2H-SnS2 (space group P-3m1) was studied in B3LYP (remark: it relaxed far from the starting structure), where its lattice constant a equals 3.740 angstrom and its c equals 8.835 angstrom. Measurements on it find a = 3.639, c = 5.884 Å (CdI2 type).

ZnMn2As2 (space group P-3m1) (on the r2SCAN structure) was studied in G0W0@r2SCAN+U with spin-orbit coupling, where its theoretical band-gap energy equals 1.0 eV.

Within BLYP, CsCl-type TlI (space group Pm-3m) is found to have a lattice constant a of 4.454 angstrom. As measured, it has a = 4.2 Å (cP2).

Ba3P3O10Cl (space group Pca21) (on the r2SCAN structure) was studied in r2SCAN with spin-orbit coupling, where its theoretical min. direct gap equals 6.02 eV.

rock-salt RbF (space group Fm-3m) (on the r2SCAN structure) was studied in r2SCAN with independent particles and r2SCAN's gap, where its optical dielectric constant equals 2.14. As measured, it has an electronic permittivity of 1.9 (table mostly at 300 K).

CuBaTeF (space group P4/nmm) was studied in hybrid DFT (HSE06), where its ΔHf equals -2.1 eV/atom.

Within HSEsol, In2SrO4 (space group Pnma) is found to have a theoretical min. direct gap of 3.65 eV. As measured, In2SrO4 (Pnma) has a band gap of 3.6 eV (tunnel structure).

Within rev-vdW-DF2, EuGe2-type SrGe2 is found to have a ΔHf of -0.6 eV/atom.

Within PBEsol, Reuss's bound at 300 K, on the crystal relaxed again in that, alpha-Sr3P2O8 (space group R-3m) is found to have a bulk elastic modulus of 86 GPa. In experiments on it, the bulk modulus is 89.5 GPa (powder, room-temperature synchrotron XRD in multianvil press to 20 GPa).

tetragonal InTlSe2 (space group I4/mcm) was studied in r2SCAN+rVV10, where its lattice constant a equals 8.060 angstrom and its c equals 6.859 angstrom. Experimentally, it has a = 8.075 Å.

cubic perovskite TiBaO3 was studied in r2SCAN+D3, where its isotropic shear modulus equals 122 GPa, its isotropic Young's modulus equals 301 GPa, its ν (polycrystalline) equals 0.229, its second-order elastic constant C11 equals 326 GPa, its second-order elastic constant C12 equals 115 GPa and its second-order elastic constant C13 equals 115 GPa. In experiments on it, the Young's modulus is 120 GPa (cubic, ceramic, above Tc), the C11 is 214 GPa (cubic) and the C12 is 140 GPa (cubic). In experiments on TiBaO3 (P4mm), the shear modulus is 37 GPa (298 K) and the Poisson's ratio is 0.34 (ceramic, 298 K, about 99% dense, ultrasonic).

Within r2SCAN+rVV10, EuKPSe4 (space group P21/m) (remark: in its own antiferromagnetic order) is found to have a net magnetic moment μ of 0.0 μB per atom.